First-principles data

Calculations on rhombohedral Na2SrGeS4 (R3c) with r2SCAN-L yield a volume of 23.1 Å3/atom. Measurements on Na2SrGeS4 (R3c) find a volume of 23.15 Å³/atom (296 K, diffraction).
Calculations on tetragonal zinc indium telluride (I-4) with B3LYP yield a calculated E_g (direct) of 1.79 eV. Experiment gives ZnIn2Te4 (I-4) a smallest direct gap of 1.87 eV (reflectivity).
Calculations on monoclinic GdCOB (Cm) with B3LYP yield a Gd spin magnetic moment m_s of 6.84 μ_B.
With r2SCANh, we obtain for cubic nickel disulfide a calculated band gap of 1.91 eV. Experimentally, it has a band gap of 0.27 eV (vaesite, 300 K, approximate value).
With revTPSS, we obtain for celestine (SrSO4) (Pnma) a calculated E_g (direct) of 6.35 eV.
With optB86b-vdW, we obtain for tetragonal calcium tungstate (I41/a) an a of 5.241 angstrom and a unit cell dimension c of 11.344 angstrom. When it is measured, a = 5.242, c = 11.372 Å (scheelite, 298 K, X-ray diffraction).
With r2SCANh, we obtain for rock-salt CaSe (Fm-3m) (on the r2SCAN+rVV10 structure) a calculated E_g (direct) of 4.07 eV. Experimentally, it has a smallest direct gap of 4.9 eV (at an unstated temperature).
Calculations on hexagonal close-packed lutetium with AM05 yield a volume of 27.9 Å3/atom. Experiment gives it a volume of 29.69 Å³/atom (diffraction).
With HSE06+D3, we obtain for hexagonal Y5Sn3 (P63/mcm) a volume of 27.0 Å3/atom. As measured, it has a volume of 28.03 Å³/atom (diffraction).
With HSE06+D3, we obtain for rhombohedral manganese bismuth telluride (R-3m) (remark: D3 may have made this false) a calculated E_g (direct) of 0.97 eV. Experiment gives Bi2MnTe4 (R-3m) a band gap of 0.17 eV (single crystal, 30 K, infrared interband onset).
With DFT-PBE, we obtain for gadolinium aluminate perovskite (Pnma) (remark: of the electrons alone, at long wavelengths) a refractive index (RI) of 2.12 and a birefringence of 0.0326.
With DFT (r2SCAN), we obtain for catangasite (CTGS) a volume of 12.3 Å3/atom. Measurements on it find a volume of 12.35 Å³/atom (diffraction).